Simulation summary

## delafossite AgInO2 [R-3m]
GLLB-SC results
calculated smallest direct gap: 2.049 eV
observed: smallest direct gap = 3.0 eV (3-layer polytype, powder, diffuse reflectance)